DFT results

According to HISS, a (001) thin film of NbRh (≈11 Å thick, Nb → Ta substitution at the outermost Nb sites) has a computed E_g of 0.00 eV.
According to HSE, a (100) thin film of Mg4PdAl (≈10 Å thick, Mg → Cd substitution at the outermost Mg sites) has a DOS near E_F (about ±0.2 eV) of 0.350 states/eV per atom.
At the PET-OMat-S (machine-learned potential) level, Au3In4Sn2 (space group I-4m2) shows a single-crystal elastic constant C44 of 15.73 GPa, a ν_VRH of 0.349, a longitudinal sound velocity v_l (polycrystalline) of 2.638 km/s, a polycrystalline transverse sound velocity of 1.269 km/s and a Debye temperature derived from elastic moduli of 144.7 K.
When undoped Lu2Si2O7 (C2/m) is measured, the optical gap is 7.15 eV (10 K, exciton peak in synchrotron VUV luminescence excitation). According to DD-r2SCANH, Hf substituting for Lu in Lu2Si2O7 (space group C2/m) (1 in 6) has a computed largest energy gap near the Fermi level of 5.582 eV, a computed E_gap (HOMO-LUMO) of 2.464 eV and a net spin magnetisation per cell of 1 Bohr magnetons.
According to GGA-PBEsol, Ga substituting for Zn in Y4Ag3Zn (space group P4/mmm) (1 in 4) has a DOS near E_F (about ±0.4 eV) of 0.843 states/eV per atom.
At the GGA-PBEsol level, Mg4Pt2InAl (space group P-6m2) shows a single-crystal elastic constant C33 of 139.8 GPa, a single-crystal elastic constant C44 of 39.18 GPa, a ν_VRH of 0.309, a longitudinal sound velocity v_l (polycrystalline) of 4.564 km/s, a polycrystalline transverse sound velocity of 2.399 km/s and a Debye temperature derived from elastic moduli of 301.8 K.
At the SG4 level, Pt5AlSn (space group P4/mmm) shows a DOS near E_F (about ±0.4 eV) of 0.512 states/eV per atom.
According to BEEF-vdW, an isolated sheet of HPbOI (space group C2/m) (number of layers: 1) has a conduction band minimum below the vacuum level of 3.19 eV.
According to GGA-PBEsol, a neutral Ge vacancy in CaGeO3 (space group R-3) (40-atom cell) has a maximum local spin moment of 0.481 Bohr magnetons.
At the optB88-vdW level, a (101) thin film of ZrTiAg (≈10 Å thick, Ag → Zn substitution at the outermost Ag sites) shows a computed E_g of 0.00 eV.
At the SevenNet-0 (machine-learned potential) level, Ba2SrRuO5 (space group Immm) (remark: doubtful: the cell and its end members may not have kept one structure) shows a mixing energy relative to Ba3RuO5 and Sr3RuO5 in the Immm structure of 58.26 meV/atom.
At the GGA-PBEsol level, a (001) thin film of HfNb6Mo2 (film thickness ~9 Å, plane indexed on the ordered lattice) shows a vacuum work function of 3.68 eV.